DFT results

HISS run on Hf2PdAu3(110) (space group P4mm, #99), t_film = 9.9 Å finished: density of states within about 0.2 eV of the Fermi level = 0.359 states/eV per atom
HISS run on V3W2Al (space group P4/mmm, #123) finished: density of states within about 0.2 eV of the Fermi level = 0.485 states/eV per atom
r²SCAN+SOC run on TiIr5(100) (space group Cmmm, #65), t_film = 7.6 Å finished: density of states within about 0.2 eV of the Fermi level = 1.010 states/eV per atom
r²SCAN run on L21 Co2FeAl finished: lattice constant a = 5.656 Å [expt.: a = 5.73 Å (polycrystal, X-ray diffraction)]
HSE06 run on Sc2GeTe4(001) (space group P-1, #2), t_film = 12.8 Å finished: calculated smallest direct gap = 1.220 eV
r²SCAN run on Ta3NbC4 (space group Fmm2) finished: density of states within about 0.4 eV of the Fermi level = 0.720 states/eV per atom
HSE06 run on Ti5Si3 (space group I4/mcm, #140), Ge-for-Si substitution (GeSi) (10-fold site), 1/12 substitution finished: density of states within about 0.4 eV of the Fermi level = 0.730 states/eV per atom
HSE06 run on Ca2NI (space group P6_3/mmc, #194), neutral I vacancy (VI), 32 atoms per supercell, pure elements as reference (remark: doubtful: it includes the strain energy of another functional's geometry) finished: formation energy = 3.2 eV
HSEsol run on Li3YAs2(11-20) (space group P-3m1, #164), t_film = 12.6 Å finished: ionization potential = 4.2 eV
r²SCAN+SOC run on La2GaTe(001) (space group Cmcm, #63), t_film = 8.7 Å finished: density of states within about 0.2 eV of the Fermi level = 0.779 states/eV per atom
PBEsol run on YZnSbO (space group P4/nmm), (100) surface, 6.1 Å film finished: calculated band gap = 0.0 eV
r²SCAN run on BaMgBiF (space group P4/nmm, #129), Ag-for-Mg substitution (AgMg), 1/8 substitution finished: lattice constant a = 4.635 Å, lattice constant c = 9.983 Å, mean distance from the doped site to its 8 nearest neighbours = 3.086 Å, change in volume per atom = -0.419 %
TM run on TiSn2PtSe8 (space group P3m1, #156), In-for-Sn substitution (InSn) (site 1 of 2), 1/6 substitution (remark: doubtful: it includes the strain energy of another functional's geometry) finished: substitution energy = 0.4 eV
LDA run on Mn3C2(0001) (space group R-3c, #167), t_film = 8.8 Å finished: magnetic moment = 1.2 μB/atom
r²SCAN run on BaSrAg2Zn2 (space group P-3m1) finished: lattice constant a = 4.636 Å, lattice constant c = 8.852 Å, density = 5.759 g/cm³, mean distance to the nearest neighbour = 2.942 Å, shortest distance between two atoms = 2.677 Å
PBEsol run on AgBr3(10-10) (space group R-3m, #166), t_film = 12.1 Å finished: ionization potential = 6.1 eV
r²SCAN+D3(BJ) run on Cd5InHg2Zn4S12 (space group P3m1, #156), two solute atoms far from each other (remark: doubtful: it includes the strain energy of another functional's geometry) finished: interaction energy of the pair (negative for attraction) = 0.047 eV
r²SCAN+rVV10 run on KNa2CrO4(100) (space group I-42m, #121), t_film = 8.6 Å finished: magnetic moment = 0.1 μB/atom
r²SCAN+SOC run on Pt4Cu2Al9 (space group P3m1, #156), Hg-for-Al substitution (HgAl) (site 6 of 9), 1/27 substitution finished: density of states within about 0.4 eV of the Fermi level = 0.189 states/eV per atom
rVV10 run on Ti2HgCl4 (space group C2/m, #12) finished: bulk modulus = 21 GPa
WC run on AuCu2NiSn2(100) (space group C2/m, #12), t_film = 6.5 Å finished: work function = 4.4 eV
HISS run on Ag2In2GeO6(010) (space group C2/m, #12), t_film = 9.5 Å finished: calculated smallest direct gap = 2.492 eV
TM run on tetradymite-type Bi2Te2Se, C-for-Se substitution (CSe), 1/7 substitution (remark: doubtful: it includes the strain energy of another functional's geometry) finished: substitution energy = 5.7 eV
PET-OMat-S (machine-learned potential) run on InB2As3 (space group Imm2) finished: shear modulus (Hill average) = 55.45 GPa, Young's modulus (Hill average) = 137.6 GPa, Poisson's ratio (Hill average) = 0.240, longitudinal speed of sound in a polycrystal = 5.413 km/s, transverse speed of sound in a polycrystal = 3.164 km/s, elastic Debye temperature = 398.3 K
r²SCAN run on Cs5CuBi2 (space group R-3m) finished: electron effective mass = 0.19 m_e
sX-LDA run on Cs2NH5(010) (space group Cm, #8), t_film = 10.9 Å finished: calculated smallest direct gap = 2.881 eV
HSE06 run on Li2TeI6, neutral Li vacancy (VLi) in a sheet, 63-site supercell finished: net spin moment of the cell = 1 μB, largest spin moment on one atom = 0.091 μB
r²SCAN run on MgHgBeS3 (space group P3m1), (11-20) surface, 5.8 Å film finished: electron affinity = 3.6 eV
PBEsol run on YRh2NiB (space group P2/m, #10) finished: lattice constant a = 3.957 Å, lattice constant b = 4.152 Å, lattice constant c = 4.152 Å
PBEsol run on ScAgTiSe4 (space group Imma) finished: formation energy = -1.1 eV/atom
PBEsol run on Ag8Al3Ga (space group Cm) finished: volume = 16 Å³/atom
WC run on BaLaZn2Si2 (space group P-3m1, #164), Cd-for-Zn substitution (CdZn), 1/8 substitution (remark: doubtful: it includes the strain energy of another functional's geometry) finished: substitution energy = 0.3 eV